{"compound": "NiO", "space_group": "P42/mmc", "method": "DFT (PBE)", "remark": "without LO-TO splitting", "highest-frequency Γ mode without LO–TO splitting [cm^-1]": 646, "experimental value": "NiO (R-3m): highest zone-centre phonon 398.6 cm⁻¹ (295 K, infrared reflectivity)"}